At the rSCAN level, tetragonal Ta$_{2}$Ru$_{3}$IrAl$_{2}$ (P4mm) (remark: doubtful: it includes the strain energy of another functional's geometry) shows a formation enthalpy of -0.72 eV atom⁻¹. According to DFT-r2SCAN, rhombohedral Sc$_{2}$SnTe (R3m) has a formation enthalpy of -0.94 eV atom⁻¹. At the r²SCAN+D3(BJ) level, orthorhombic ordered YNaSTe$_{0.5}$Se$_{0.5}$ (Amm2) shows a formation enthalpy of -1.93 eV atom⁻¹. At the DFT-PBEsol level, Mg2CdZnO4 (R3m) shows a formation enthalpy of -1.97 eV atom⁻¹. According to DFT-r2SCAN, trigonal CsScBiH (P3m1) has a formation enthalpy of -0.54 eV atom⁻¹. At the DFT-PBEsol level, Cs2PoBrCl5 (No. 107) shows a formation enthalpy of -1.44 eV atom⁻¹. At the BEEF-vdW level, rhombohedral Cd$_{3}$In$_{2}$O$_{6}$ (R3m) shows a formation enthalpy of -1.28 eV atom⁻¹. At the PET-OMAD-S (machine-learned potential) level, Sn4GeSe5 (I4) shows a formation enthalpy of -0.40 eV atom⁻¹. According to DFT (LDA), cubic Sr$_{4}$Ag (Pm$\bar{3}$m) has a formation enthalpy of -0.07 eV atom⁻¹. At the HSE06+D3(BJ) level, monoclinic ordered Al$_{0.5}$Ga$_{0.5}$Te (Cm) shows a formation enthalpy of -0.41 eV atom⁻¹. According to MACE-MPA-0 (machine-learned potential), Ni3Sn-type Ni$_{3}$In has a formation enthalpy of -0.07 eV atom⁻¹. When it is measured, the formation enthalpy is -46.93 kJ/mol, or -0.1216 eV/atom (298.15 K, experimental value quoted from Schmid). At the DFT-PBEsol level, Lu2Se3 (R-3c) shows a formation enthalpy of -1.76 eV atom⁻¹. According to DFT-r2SCAN, orthorhombic LaSc$_{3}$ (Cmmm) has a formation enthalpy of 0.08 eV atom⁻¹. According to DFT-HSE06, orthorhombic MgTa$_{2}$O$_{6}$ (Amm2) has a formation enthalpy of -2.78 eV atom⁻¹. At the DFT-r2SCAN level, tetragonal BaLaCuO$_{4}$ (I4mm) shows a formation enthalpy of -2.41 eV atom⁻¹. At the r²SCAN+SOC level, Y2BiSbS6 (Pm) shows a formation enthalpy of -1.34 eV atom⁻¹.